1. VNbO4 (space group Pmma), neutral H interstitial, 24-atom cell: r2SCAN meta-GGA max. displacement of host atoms 0.332 Å
2. Pt3NiO8, neutral Ni-on-Pt antisite in a sheet, 36-atom cell: BEEF-vdW conduction band minimum below the vacuum level 6.88 eV
3. NbW2 (space group Cmmm), (100) surface, 9.5 Å film: HSE06 hybrid DFT vacuum work function 4.21 eV
4. Cd3 Mg3 S4 Te2 (space group P3m1), Sb_Te center (next to 3 Cd and 1 Mg), 1 in 8: DFT (PBEsol) (remark: doubtful: the moment doesn't fit the electron count, so bands are partly filled on this k-mesh) total spin moment ms of the cell 0.677 Bohr magnetons, largest local magnetic moment (spin contribution) 0.177 Bohr magnetons
5. Na1 P2 S6 Sc1 (space group Fdd2): r2SCAN meta-GGA formation enthalpy -1.05 eV per atom
6. As2 Cd2 Ra1 (11-20) surface (space group P-3m1), 9.1 Å film: PET-MAD-S 1.6 (machine-learned potential) E_surf 0.55 J/m²
7. C1 N2 V1 W2 (space group P-6m2): DFT (PBEsol) elastic stiffness constant C33 911.5 GPa, elastic stiffness constant C44 235.3 GPa, Voigt-Reuss-Hill Poisson ratio ν_VRH 0.219, isotropic aggregate VP 7.508 km s⁻¹, polycrystalline transverse sound velocity 4.501 km s⁻¹, ΘD (elastic) 697.3 K
8. Rh4 Sc1 Zn1 Zr2 (11-20) surface (space group R-3m), 11.2 Å film: r2SCAN meta-GGA mean nearest-neighbour (NN) spacing 2.676 Å, slab thickness between the outermost nuclei 9.423 Å, min. internuclear distance 2.574 Å
9. Co2 Hf2 Zn1 (100) surface (space group Immm), 8.0 Å film: mBEEF (remark: doubtful: it includes the strain energy of another functional's geometry) E_surf 2.03 J/m²
10. Ra2Sr4NiPdO10 (space group C2/m): PET-MAD-S 1.6 (machine-learned potential) mean atomic volume 15.1 Å^3/atom
11. La4 O4 S1 Se3 (space group Cm): DFT (PBEsol) average distance between each S atom and its closest neighbour 2.277 Å, average distance between each Se atom and its closest neighbour 2.357 Å
12. ordered Zr0.6Ti0.4N (space group I4/mmm): r2SCAN+D3(BJ)-ATM mean density of states in a window of roughly ±0.4 eV centred on EF 0.405 states/eV per atom
13. Mn5Si3-type Y5Si3, Li_Si center, 1 in 12: DFT (PBEsol) mean density of states in a window of roughly ±0.4 eV centred on EF 0.785 states/eV per atom
14. In2PSb (space group I-42d), (110) surface, 8.8 Å film: HSE06 hybrid DFT computed electronic band gap 1.61 eV
15. H2 I1 Na1 (space group P21/m), 2D form, 3 layers: DFT-LDA ionization potential 6.14 eV
16. MgZn3S4 (space group P3m1), neutral S vacancy (site 8 of 8), 48-atom cell: HSE06 hybrid DFT computed widest band gap in the vicinity of the Fermi level 2.796 eV, computed energy gap between occupied and unoccupied states 2.796 eV [measured: Zn0.75Mg0.25S (alloy, P63mc): band gap = 3.95 eV (film, 300 K, optical transmission)]
17. Al1 In1 Te4 Zn1 (space group I-4), Pb_Al center, 1 in 5: GAM total spin moment ms of the cell 0.997 Bohr magnetons, largest local magnetic moment (spin contribution) 0.100 Bohr magnetons
18. vacancy-ordered double perovskite Rb2TeI6 (space group P4/mnc), v_I× center (5-fold site), 36-atom cell, from the pure elements: HSE06 hybrid DFT (remark: doubtful: it includes the strain energy of another functional's geometry) ΔEf 1.04 eV
19. Pt2Bi3Te (space group P-3), Br substituting for Te, 1 in 6: HSE06 hybrid DFT substitutional energy 0.90 eV
20. Cl1 F6 K1 (space group R-3): r2SCAN meta-GGA length of lattice vector a 7.347 Å, unit-cell parameter c 7.077 Å
21. Ga1 Ni2 Zr1, (110)-oriented slab, about 8 Å thick, with Al for the outermost Ga: AM05 vacuum work function 3.49 eV
22. L21 Ni2CuSb: r2SCAN meta-GGA length of lattice vector a 5.924 Å
23. Pt2 Rh1 Zn1 (space group I4/mmm): PET-OMat-S (machine-learned potential) elastic stiffness constant C44 83.85 GPa, Voigt-Reuss-Hill Poisson ratio ν_VRH 0.358, isotropic aggregate VP 4.251 km s⁻¹, polycrystalline transverse sound velocity 1.996 km s⁻¹, ΘD (elastic) 272.4 K
24. In1 N2 Ti3 (space group P63/mmc): vdW-DF2 mean density of states in a window of roughly ±0.4 eV centred on EF 0.556 states/eV per atom
25. Sr4PtPd5P6 (space group Immm), neutral P interstitial, 32-atom cell, from the pure elements: r2SCAN meta-GGA ΔEf 2.60 eV
26. Cl6 Li1 Rb1 Sn1 (11-20) surface (space group P312), 9.7 Å film: r2SCAN meta-GGA conduction band minimum below the vacuum level 5.09 eV
27. Ti2Nb4Ni9 (space group Cm): PET-OMat-S (machine-learned potential) bulk modulus B0 177 GPa
28. Fe1 Sb1 Zr1 (10-10) surface (space group P63mc), 11.2 Å film: r2SCAN+rVV10 vacuum work function 4.27 eV
29. In1 Mn1 Ti2 (110) surface (space group P4/mmm), 6.4 Å film: HSE06 hybrid DFT mean density of states in a window of roughly ±0.2 eV centred on EF 0.414 states/eV per atom
30. Rb2LiTiCl6 (space group P-3m1), (10-10) surface, 18.1 Å film: HSE12s E_surf 0.09 J/m²
31. B1 Ga3 P4 (space group Amm2): r2SCAN-L me* 0.33 m_0
32. YAlO3 (space group Pnma), B substituting for Al, 1 in 8: MACE-MPA-0 (machine-learned potential) substitutional energy 3.37 eV